DFT results

[HSE06] tetragonal MgAg2SnSe4 [P-42m]: calculated band gap = 0.94 eV
[OFR2] cubic TiRuNiAl [F-43m]: calculated band gap = 0.00 eV
[LDA] rhombohedral ordered BaGa0.5Al0.5 [R3m], +1.5% biaxial strain in the (0001) plane: calculated band gap = 0.00 eV
[HSE12s] Rh2Co3Ni [C2/m], +2% uniaxial strain along [001], other dimensions held: calculated band gap = 0.00 eV
[HSE06] monoclinic Hg3PClI2 [Pm]: calculated band gap = 1.68 eV
[r2SCAN50] sulvanite Cu3NbTe4: calculated band gap = 3.71 eV
[PBE0] RbMgZnBO3Br2 [R3], on the lattice of KMgZnBO3Br2: calculated band gap = 6.35 eV
[optB86b-vdW] monoclinic HfTa3Rh4 [Cm]: calculated band gap = 0.00 eV
[MVS] monoclinic ScInAl2N4 [P2/m]: calculated band gap = 2.39 eV
[vdW-DF2] rhombohedral In2PbBr6 [R3]: calculated band gap = 1.42 eV
[PBEsol+D3(BJ)] AgBi3O6 [P2/m]: calculated band gap = 0.79 eV
[evGW0@r2SCAN] monoclinic zinc tungsten oxide, -2.4% uniaxial strain along [001]: calculated band gap = 4.89 eV
[HSE06] monoclinic Zn2Hg2Se2STe [Pm]: calculated band gap = 0.70 eV
[PBEsol] rhombohedral ordered SnS0.6Se0.4 [R-3m]: calculated band gap = 0.00 eV; vs experiment: SnS0.6Se0.4 (alloy, Pnma): band gap 1.13 eV (nanostructure, diffuse reflectance)
[PBEsol] tetragonal ordered Mg0.5Zn0.5La2 [P4/mmm]: calculated band gap = 0.00 eV
[r2SCAN+rVV10] tetragonal Rb2MoH4Br2 [I4/mmm]: calculated band gap = 0.00 eV
[r2SCAN+rVV10] orthorhombic MoPt5 [Cmmm], on the lattice of FePt5: calculated band gap = 0.00 eV
[LDA] ZnPd2Cu [Fm-3m], -0.8% biaxial strain in the (110) plane: calculated band gap = 0.00 eV
[HISS] LiVPd2 [P4/mmm]: calculated band gap = 0.00 eV
[HSE06] rhombohedral ordered In0.5Ga0.5N [R-3m]: calculated band gap = 1.70 eV; vs experiment: In0.5Ga0.5N (alloy, wurtzite, P63mc): band gap 1.75 eV (film, 295 K, optical absorption)
[r2SCAN+D3(BJ)] La2Al3Si [Pmm2]: calculated band gap = 0.00 eV
[HSE06] tetragonal PdZnAgCu [P4mm] (remark: doubtful: it relaxed to a cell whose proportions differ from the given one's by over 8%): calculated band gap = 0.00 eV
[evGW0@r2SCAN] tetragonal Rb2SeBr4 [I4/mmm], +1% biaxial strain in the (110) plane: calculated band gap = 4.48 eV
[HSE06] orthorhombic InGa2AlSb4 [Amm2]: calculated band gap = 0.72 eV
[HISS] triclinic W2O2IBr3 [P1]: calculated band gap = 0.00 eV
[HSE06] tetragonal Mg4Zn3O7 [I4/mmm], -4.5% biaxial strain in the (001) plane, other dimensions held: calculated band gap = 3.95 eV
[r2SCAN] orthorhombic MgMoRh2 [Cmmm]: calculated band gap = 0.00 eV
[evGW@r2SCAN] tetragonal Rb2ZrBr5I [I4mm]: calculated band gap = 5.52 eV
[rSCAN] tetragonal RuRh2Ga3 [P4/mmm]: calculated band gap = 0.00 eV
[HSE06] orthorhombic LiGaSSe [I2_12_12_1], -3% biaxial strain in the (010) plane, other dimensions held: calculated band gap = 3.86 eV
[r2SCAN] KClF2 [C2/m]: calculated band gap = 3.99 eV
[HSE06] elemental bismuth-IV: calculated band gap = 0.00 eV; vs experiment: Bi (phase not stated): band gap 0.8 eV (monolayer, planar honeycomb bonded to SiC(0001), topologically nontrivial gap)